Calculated properties

| Crystal | Space group | Case | Theory | Remark | Result | expt. |
|---|---|---|---|---|---|---|
| ordered Cd0.75Zn0.25S0.5Se0.5 | P3m1 | Bi_Se (next to 4 Cd), 1 in 8 | r2SCAN | doubtful: the moment doesn't fit the electron count, so bands are partly filled on this k-mesh | net spin magnetisation per cell 0.780 Bohr magnetons; max. atomic spin moment ms 0.251 Bohr magnetons | - |
| RuCu3Al6 | P3m1 | V_Cu^{×} (site 3 of 3), 30-atom cell, from the pure elements | r2SCAN | - | defect formation energy 1.51 eV | - |
| (0 1 0) La3Bi2Te surface | Immm | 9.8 Å film | PET-OMAD-S (machine-learned potential) | - | γ_surf 0.37 J/m2 | - |
| MgLaNi2P2 | P-3m1 | - | N12 | - | density of states N(E) averaged over approximately EF ± 0.2 eV 0.497 states/eV per atom | - |
| B2 PdIn | - | Ti_In, 6.25% Ti | r2SCAN | - | density of states N(E) averaged over approximately EF ± 0.4 eV 0.418 states/eV per atom | - |
| Hf5Fe2Au | I4/mcm | V_Fe^{×}, 32-atom cell | PBEsol | - | density of states N(E) averaged over approximately EF ± 0.4 eV 0.966 states/eV per atom | - |
| ordered RhNiAs0.5P0.5 | P4mm | Cu_Rh (next to 1 P), 1 in 8 | r2SCAN | - | a-axis length 3.545 Å; c-axis lattice parameter 5.987 Å; mean shortest interatomic distance from the doping site 2.282 Å; ΔV/V (per-atom volumes) 0.499 % | - |
| Sc2IrPt | Cmmm | - | optPBE-vdW | - | density of states N(E) averaged over approximately EF ± 0.4 eV 0.540 states/eV per atom | - |
| Pd5Se | C2/m | (010) surface, 6.5 Å film | r²SCAN+D3(BJ) | - | calculated energy band gap 0.00 eV | - |
| Ir2CoGe4 | C2/m | - | SevenNet-l3i5 (machine-learned potential) | - | enthalpy of formation -0.29 eV per atom | - |
| Ca3MnNiO6 | R-3c | Mn_Ni^{×}, 44-atom cell | r²SCAN-L | not the ground state | calculated E_LUMO − E_HOMO 0.523 eV | - |
| ordered YCu2Al0.5Ga1.5 | Amm2 | - | PET-OMAD-S (machine-learned potential) | - | GH 32.45 GPa; Young's modulus E in the Hill approximation 87.38 GPa; maximum zone-centre vibrational frequency of the computational cell 322.1 cm^-1; alloy formation enthalpy from the I4/mmm parent compounds YCu2Ga2 and YCu2Al2 -2.969 meV per atom; Poisson's ratio from the Hill-averaged bulk and shear moduli 0.346; polycrystalline longitudinal sound velocity 4.551 km/s | - |
| Sn3Si4Ge7 | R3 | V_Ge^{×} (site 2 of 3), 28-atom cell | revTPSS | doubtful: a label or description may not fit the structure that was computed | net spin magnetisation per cell 0.500 Bohr magnetons; max. atomic spin moment ms 0.114 Bohr magnetons | - |
| ordered GaTe0.5Se0.5 | C2/m | nanosheet, 3 layers | MS0 | - | calculated energy band gap 1.14 eV | GaTe0.5Se0.5 (alloy, monoclinic, C2/m): band gap 1.8 eV (nanostructure, photoluminescence) |
| AuAl | P4/nmm | (100) surface, 10.6 Å film | PBEsol | - | γ_surf 1.20 J/m2 | - |
| In2PbF4 | I4/mmm | - | rVV10 | - | reciprocal of the direction-averaged inverse hole effective mass 1.961 m0; GH 14.72 GPa; Young's modulus E in the Hill approximation 37.66 GPa; elastic tensor component C11 50.64 GPa; elastic tensor component C12 31.42 GPa | - |